{"formula": "Ti3NbPd2", "sg": "P4/mmm", "xc": "WC+SOC", "DOS within ~0.4 eV of EF [states/eV per atom]": 1.275}
{"formula": "LiYBr4", "sg": "C2/m", "xc": "r2SCAN+D3(BJ)", "remark": "doubtful", "effective mass of electrons [m_0]": 1.06}
{"formula": "trigonal Mg2Al2Te4Se", "sg": "P-3m1, trigonal", "xc": "vdW-DF", "lowest optical phonon frequency at Γ (imaginary shown as negative) [cm-1]": 35.12}
{"formula": "cubic germanium(IV) fluoride", "sg": "I-43m, cubic", "case": "external pressure of 3 GPa", "xc": "HSE06+D3", "theoretical energy gap [eV]": 7.84}
{"formula": "tetragonal W2Ru", "sg": "P4/mmm, tetragonal", "xc": "r2SCAN+SOC", "theoretical energy gap [eV]": 0.00}
{"formula": "monoclinic yttrium pyrogermanate", "sg": "C2/m, monoclinic", "xc": "PBEsol+SOC", "lowest optical phonon frequency at Γ (imaginary shown as negative) [cm-1]": -28.93}
{"formula": "half-Heusler MgPtSb", "xc": "PET-OMat-S (machine-learned potential)", "atomic volume [A^3/atom]": 21.4}
{"formula": "cubic ordered Mg0.5Cd0.5Cu", "sg": "Fm-3m, cubic", "case": "in the MgCu2In lattice", "xc": "LDA", "DOS within ~0.2 eV of EF [states/eV per atom]": 0.263, "average band velocity magnitude at EF [10⁵ m/s]": 12.66}
{"formula": "monoclinic potassium aurate", "sg": "C2/m, monoclinic", "xc": "r2SCAN+rVV10", "atomic volume [A^3/atom]": 16.2, "experimental value": "KAuO2 (Pmmm): volume 15.75 Å³/atom (diffraction)"}
{"formula": "rhombohedral PbSnSSe", "sg": "R3m, rhombohedral", "case": "+1.6% axial strain in the [1-100] direction", "xc": "r²SCAN", "remark": "doubtful: the cells may differ in a second way, such as a distortion that only some of them made, so their differences needn't come from the stated change; without LO-TO splitting", "maximum zone-center phonon frequency (no LO-TO splitting) [cm-1]": 231}
{"formula": "rhombohedral CdIn4P4Se", "sg": "R3m, rhombohedral", "xc": "AM05", "effective mass of electrons [m_0]": 0.04}
{"formula": "orthorhombic ordered HfSi0.5Ge0.5", "sg": "Amm2, orthorhombic", "case": "in the Ti2SiGe lattice", "xc": "GGA-PBEsol", "intrinsic resistivity at 300 K [μΩ cm]": 9.0}
{"formula": "orthorhombic silicon diselenide", "sg": "Ibam, orthorhombic", "case": "external pressure of 2 GPa", "xc": "revPBE0", "theoretical energy gap [eV]": 3.21, "experimental value": "SiSe2 (phase not stated) at ambient pressure: band gap 2.4 eV"}
{"formula": "orthorhombic ordered Mg0.25Zn0.75Te", "sg": "Amm2, orthorhombic", "xc": "r²SCAN", "static k value": 9.8}
{"formula": "HfWZr2C4", "sg": "Pmmm", "xc": "HSE", "ΔHf [eV/atom]": -0.73}
{"formula": "AgIn3P2Se2", "sg": "P-4m2", "xc": "PET-OMAD-S (machine-learned potential)", "bulk modulus B0 [GPa]": 59}
{"formula": "GeSi3", "sg": "I-42d", "case": "+3% uniaxial strain along [100]", "xc": "HSE", "theoretical lowest direct band-gap energy E_dir [eV]": 1.021, "strain energy [meV atom⁻¹]": 7.544, "uniaxial stress σ (positive in tension) [GPa]": 3.961}
{"formula": "orthorhombic Mg3Hf3Cu3ZnIn2", "sg": "Imm2, orthorhombic", "xc": "AM05", "DOS within ~0.4 eV of EF [states/eV per atom]": 0.338}
{"formula": "SnZnS2", "sg": "R-3m", "xc": "r²SCAN", "D_calc [g/cc]": 5.098, "⟨dNN⟩ [Å]": 2.662, "lattice parameter a [Å]": 3.834, "unit-cell parameter c [Å]": 19.06, "avg. NN distance at the Zn site (12 neighbors) [Å]": 3.213}
{"formula": "TiSTe", "sg": "P-6m2", "xc": "GGA-PBEsol", "DOS within ~0.2 eV of EF [states/eV per atom]": 0.807, "spin polarization ratio near the Fermi energy [%]": 19.95, "largest atomic spin magnetic moment [μB]": 0.130}
{"formula": "tetragonal titanium monoboride", "sg": "I41/amd, tetragonal", "xc": "HSE", "DOS within ~0.2 eV of EF [states/eV per atom]": 0.321}
{"formula": "trigonal ordered Hf0.5Zr0.5S2", "sg": "P-3m1, trigonal", "xc": "HSE06+D3(BJ)", "theoretical lowest direct band-gap energy E_dir [eV]": 2.417}
{"formula": "triclinic ordered Cd0.5Hg0.5InF5", "sg": "P-1, triclinic", "case": "in the ZnHgIn2F10 lattice", "xc": "GGA-PBEsol", "mean electronic dielectric constant ε∞": 2.692, "static refractive index n(0) averaged over directions": 1.641}
{"formula": "In2GaTeSe2", "sg": "P3m1", "case": "-0.8% uniaxial strain along [11-20]", "xc": "HISS", "theoretical energy gap [eV]": 1.01}
{"formula": "rhombohedral Li4AgCl5", "sg": "R3m, rhombohedral", "case": "-2% axial strain in the [1-100] direction", "xc": "r²SCAN", "lattice parameter a [Å]": 3.855, "unit-cell parameter c [Å]": 49.22, "D_calc [g/cc]": 2.423, "⟨dNN⟩ [Å]": 2.373, "shortest bond length from Cl to its first coordination sphere [Å]": 2.352, "longest center-to-vertex distance in the Cl coordination polyhedron [Å]": 2.607}
{"formula": "monoclinic Pd2Cl5F3", "sg": "Cm, monoclinic", "xc": "PBEsol+DMFT", "theoretical energy gap [eV]": 0.80}
{"formula": "tetragonal ordered GaP0.25As0.5Sb0.25", "sg": "I-4, tetragonal", "case": "-2% axial strain in the [110] direction", "xc": "HSE", "atomic volume [A^3/atom]": 23.4}
{"formula": "monoclinic Pb2CdO2I2", "sg": "C2/m, monoclinic", "xc": "rVV10", "hole eff. mass (directional harmonic avg.) [m_0]": 1.175, "Voigt–Reuss–Hill shear modulus [GPa]": 15.55, "Hill Young's modulus EH [GPa]": 40.51, "highest zone-center phonon frequency of the computed cell [cm-1]": 414.0, "Poisson's ratio (Voigt–Reuss–Hill average)": 0.303, "longitudinal wave velocity of the polycrystalline aggregate [km/s]": 2.740}
{"formula": "tetragonal Ga2GeTe", "sg": "I-42d, tetragonal", "case": "external pressure of 4 GPa", "xc": "LDA", "lowest optical phonon frequency at Γ (imaginary shown as negative) [cm-1]": 47.77}
{"formula": "trigonal HfZr2SnC4", "sg": "P3m1, trigonal", "xc": "r²SCAN", "ΔHf [eV/atom]": -0.19}
{"formula": "trigonal Ti3V3C4Si2", "sg": "P3m1, trigonal", "xc": "GGA-PBEsol", "single-crystal elastic constant C33 [GPa]": 382.5, "single-crystal elastic constant C44 [GPa]": 189.1, "Poisson's ratio (Voigt–Reuss–Hill average)": 0.215, "longitudinal wave velocity of the polycrystalline aggregate [km/s]": 9.114, "polycrystalline transverse sound velocity [km/s]": 5.491, "Debye temperature ΘD from the average sound velocity [K]": 814.0}
{"formula": "rhombohedral arsenic selenide", "sg": "R-3m, rhombohedral", "case": "+1.2% isotropic strain within the (0001) plane", "xc": "rev-vdW-DF2", "strain energy [meV atom⁻¹]": 2.171, "average in-plane stress (σxx + σyy)/2 (tensile > 0) [GPa]": 1.274}